As measured, K3BP2 (C2/c) has a volume of 29.20 Å³/atom (diffraction). K₃BP₂ [C2/c] was studied in r²SCAN+rVV10, where its volume per atom equals 28 A^3/atom.
Within r2SCAN, Ta₃NaRb₂O₉ [Amm2] (NM calculation) is found to have a volume per atom of 13 A^3/atom.